Simulation summary

| Formula | Space group | Case | measured | Method | Remark | Result |
|---|---|---|---|---|---|---|
| NbSi2C2Sn | P3m1 | - | - | GGA-PBEsol | - | heat of formation 0.41 eV atom⁻¹ |
| Sc3Ta3Cd2 | P-4m2 | +1% biaxial strain in the (100) plane | - | GGA-PBE | - | DOS near EF (about ±0.2 eV) 0.783 states/eV per atom; strain energy Es 1.568 meV/atom; mean in-plane stress σ∥ (positive = tensile) 1.325 GPa |
| NiCoHfSi2 | I-4m2 | strained +1.5% in shear between [100] and [001] | - | GGA-PBEsol | - | magnetization M 0.09 μB per atom |
| Ti2CN | P-3m1 | - | - | GGA-PBEsol | - | DOS near EF (about ±0.2 eV) 0.437 states/eV per atom; average Fermi velocity 3.670 10⁵ m/s |
| ScInN2 | R-3m | - | - | PET-OMat-S (machine-learned potential) | - | atomic volume 12.3 Å³ per atom |
| W3Ti | P2/m | -1.5% uniaxial deformation along [001] | - | PET-MAD-S 1.6 (machine-learned potential) | - | strain energy Es 2.824 meV/atom; axial stress under uniaxial loading (tensile positive) -3.760 GPa |
| Ta3W4Ag | Pm | - | - | SevenNet-0 (machine-learned potential) | - | heat of formation -0.01 eV atom⁻¹ |
| Cd3Na2Se4 | P-43m | - | - | GGA-PBEsol | - | harmonic average of the effective mass of holes over crystal directions 0.289 m0; G_Hill 11.44 GPa; VRH Young's modulus 31.07 GPa; elastic tensor component C11 51.99 GPa; elastic tensor component C12 28.65 GPa |
| SnHfS4 | Imma | - | - | PET-OMAD-S (machine-learned potential) | - | atomic volume 22.7 Å³ per atom |
| ZnB4Pb | Pmmm | - | - | GGA-PBEsol | - | atomic volume 11.4 Å³ per atom |
| demicheleite-(Cl) (BiSCl) | Pnma | -4.5% uniaxial deformation along [010] | unstrained BiSCl (Pnma): band gap = 1.89 eV (experimental value quoted from Springer Materials) | GW (G0W0 from PBE) | - | calculated band gap 2.65 eV |
| tetragonal ZrO2 | - | +2% uniaxial deformation along [110] | - | GGA-PBEsol | - | average transverse strain -0.370 % |
| Cu3Ni | R-3m | biaxial ε∥ = +1%, (0001) plane | unstrained Cu0.75Ni0.25 (alloy, Fm-3m): band gap = 0 eV (metallic, no gap) | PW91 | - | calculated band gap 0.00 eV |
| ZrHfO4 | Cmmm | - | - | GLLB-SC | - | calculated band gap 6.72 eV |
| Mg4GeSiO8 | F-43m | - | - | rigid-ion Morse (force field) | - | bulk modulus K 174 GPa |
| Si3C | P3m1 | pressurized to 6 GPa | - | GGA-PBE | - | DOS near EF (about ±0.4 eV) 0.291 states/eV per atom |
| Ga3InMg2O8 | R-3m | - | - | MACE-MPA-0 (machine-learned potential) | - | bulk modulus K 153 GPa |
| TiZrN2 | P4/mmm | -1.5% uniaxial deformation along [001] | - | PET-MAD-S 1.6 (machine-learned potential) | - | frequency of the lowest Γ-point optical mode (negative values denote imaginary frequencies) 199.5 cm⁻¹ |
| WZr | Cmmm | - | - | RPBE | - | bulk modulus K 169 GPa |
| B2 AlPd | Pm-3m | +1.6% uniaxial strain along [110] | - | MEAM (force field) | without LO-TO splitting | highest-frequency Γ mode without LO–TO splitting 267 cm⁻¹ |
| WSSe | - | two-dimensional crystal, isotropic in-plane strain of -1.2% | - | HSE06@PBE | doubtful | electron affinity (EA) 3.66 eV |
| In2Sb2S3Te3 | Cm | - | - | PBE+D3(BJ) | - | atomic volume 27.0 Å³ per atom |
| rocksalt NdS | - | - | - | r²SCAN | - | elastic tensor component C12 66.32 GPa; elastic tensor component C44 28.05 GPa; highest spin moment of any atom 2.997 Bohr magnetons; polycrystalline Poisson's ratio ν (Hill average) 0.339; polycrystalline longitudinal sound velocity 5.247 km/s; speed of sound (shear waves, polycrystal) 2.592 km/s |
| Na2KAsO4 | I-42m | - | - | PBE+D3(BJ) | doubtful: it includes the strain energy of another functional's geometry | heat of formation -1.76 eV atom⁻¹ |